DFT results

VTaSe4 in P-6m2 (+0.8% biaxial strain in the (0001) plane) was studied in GGA-PBEsol, where its net magnetic moment equals 0.1 μB/atom.
La4Al3FeO12 in Im-3m (+2.4% biaxial strain in the (001) plane, other dimensions held) was studied in r²SCAN, where its net magnetic moment equals 0.2 μB/atom.
Within GGA-PBEsol, B2 NiMn in Pm-3m is found to have a net magnetic moment of 2.2 μB/atom.
Within TPSS, Cs2RuCl6 in Fm-3m is found to have a net magnetic moment of 0.2 μB/atom.
FeTaO4 in P2/c was studied in DFT-LDA, where its net magnetic moment equals 0.8 μB/atom.
CaMn2PAs in P3m1 (at 4 GPa) was studied in r²SCAN, where its net magnetic moment equals 0.0 μB/atom.
Within r²SCAN, Co3Te4 in Fd-3m (remark: doubtful) is found to have a net magnetic moment of 0.1 μB/atom.
Within LAK, MnCdTe2 in R3m (on the lattice of MnHgTe2) is found to have a net magnetic moment of 1.2 μB/atom.
CrNbO4 in Cmmm (+2.25% uniaxial strain along [010]) was studied in GGA-PBE, where its net magnetic moment equals 0.5 μB/atom.
RbCuMnS2 in I-4m2 (-3% biaxial strain in the (001) plane) was studied in GGA-PBE, where its net magnetic moment equals 1.0 μB/atom.
When Ni3Pt (Pm-3m) is measured, the saturation moment per atom is 0.38 μB (Cu3Au type (L1_2), ordered, annealed, ordered; extrapolated to 0 K). Cu3Au-type Ni3Pt was studied in AM05, where its net magnetic moment equals 0.5 μB/atom.
Within r²SCAN+rVV10, GdOs2Si2 in I4/mmm is found to have a net magnetic moment of 1.4 μB/atom.
PVO3 in P4mm (at 5 GPa) was studied in GGA-PBE, where its net magnetic moment equals 0.2 μB/atom.
When unstrained Co0.5Mn0.5B (alloy, Pnma) is measured, the saturation moment per atom is 0.4245 μB (VSM). MnCoB2 in Pmn21 (+1.6% uniaxial strain along [100]) was studied in revPBE, where its net magnetic moment equals 0.5 μB/atom.
Within DFT-LDA, RuNiCo2 in P4/mmm is found to have a net magnetic moment of 0.8 μB/atom.
Within RPBE, VO in I4/mmm (at 4 GPa) is found to have a net magnetic moment of 0.0 μB/atom.